First-principles data

HSE gives the (100) face of silver cadmium gallium sulfide AgCd2GaS4 (I-42m, #121) (5.7 Å film) a computed energy band gap of 2.48 eV. As measured, bulk AgCd2GaS4 (Pmn21) has a band gap of 2.28 eV (single crystal, 297 K, optical absorption edge).